* BiBO3 (space group Pna21): r2SCAN + SOC r2SCAN E_g w/ SOC 3.08 eV
* Sn6SiO8 (space group F-43m, no. 216): r2SCAN + SOC r2SCAN E_g w/ SOC 1.75 eV
* RbLiAg2Cl4 (space group I222, no. 23): r2SCAN + SOC r2SCAN E_g w/ SOC 2.05 eV
* C14H14Cl2N2OZn (space group P-1, no. 2): r2SCAN + SOC r2SCAN E_g w/ SOC 2.02 eV
* CsSnI3 (space group Pnma, no. 62): r2SCAN + SOC r2SCAN E_g w/ SOC 0.51 eV
* Ag2GaAsSe4 (space group I-4, no. 82): r2SCAN + SOC r2SCAN E_g w/ SOC 1.00 eV
* CsAg2PSe4 (space group I222, no. 23): r2SCAN + SOC r2SCAN E_g w/ SOC 1.04 eV
* Rb2Sn2BiSb (space group P3m1, no. 156): r2SCAN + SOC r2SCAN E_g w/ SOC 0.07 eV
* Cs2NaYI6 (space group Fm-3m, no. 225): r2SCAN + SOC r2SCAN E_g w/ SOC 3.33 eV [measured: Cs2NaYI6 (P21/c): optical gap = 3.65 eV (powder, diffuse reflectance)]
* Rb2SnSb2Se6 (space group P-3, no. 147): r2SCAN + SOC r2SCAN E_g w/ SOC 0.96 eV
* C22H16O2 (space group Pc, no. 7): r2SCAN + SOC r2SCAN E_g w/ SOC 2.38 eV
* RbPdHCl6 (space group P-1, no. 2): r2SCAN + SOC r2SCAN E_g w/ SOC 1.14 eV
* KPb2InCl6 (space group R3, no. 146): r2SCAN + SOC r2SCAN E_g w/ SOC 2.44 eV
* CsLaMgBr6 (space group P-31c): r2SCAN + SOC r2SCAN E_g w/ SOC 4.34 eV
* Li2YScSe4 (space group P2/m, no. 10): r2SCAN + SOC r2SCAN E_g w/ SOC 1.57 eV
* MgV2Co3Sb3 (space group Cc, no. 9): r2SCAN + SOC r2SCAN E_g w/ SOC 0.81 eV
* Li2TlInTe4 (space group I-4, no. 82): r2SCAN + SOC r2SCAN E_g w/ SOC 1.03 eV
* YInI6 (space group C2, no. 5): r2SCAN + SOC r2SCAN E_g w/ SOC 1.63 eV
* IrSbTe (space group P213, no. 198): r2SCAN + SOC r2SCAN E_g w/ SOC 0.88 eV
* RbSbS3 (space group P21, no. 4): r2SCAN + SOC r2SCAN E_g w/ SOC 1.90 eV
* C12H16Br2 (space group P21/c, no. 14): r2SCAN + SOC r2SCAN E_g w/ SOC 2.91 eV
* Ba(AsF6)F (space group P-1, no. 2): r2SCAN + SOC r2SCAN E_g w/ SOC 4.95 eV
* LaCdB5O10 (space group P21/c, no. 14): r2SCAN + SOC r2SCAN E_g w/ SOC 5.23 eV
* BaAg2SiTeSe3 (space group P1, no. 1): r2SCAN + SOC r2SCAN E_g w/ SOC 0.73 eV
* CsMgAcF6 (space group Imma, no. 74): r2SCAN + SOC r2SCAN E_g w/ SOC 7.00 eV
* Na4U3RuN8 (space group R-3m, no. 166): r2SCAN + SOC r2SCAN E_g w/ SOC 0.14 eV
* BaAg2Te2 (space group I4/mmm): r2SCAN + SOC r2SCAN E_g w/ SOC 0.97 eV
* CsK(NO3)2 (space group C2/c): r2SCAN + SOC r2SCAN E_g w/ SOC 3.72 eV
* C15H10N2OS (space group P-1): r2SCAN + SOC r2SCAN E_g w/ SOC 2.24 eV
* Cd2SiS4 (space group I-42m, no. 121): r2SCAN + SOC r2SCAN E_g w/ SOC 2.69 eV
* P15H (space group P-1, no. 2): r2SCAN + SOC r2SCAN E_g w/ SOC 1.61 eV
* C7H3NO4Pb (space group P21/c, no. 14): r2SCAN + SOC r2SCAN E_g w/ SOC 2.88 eV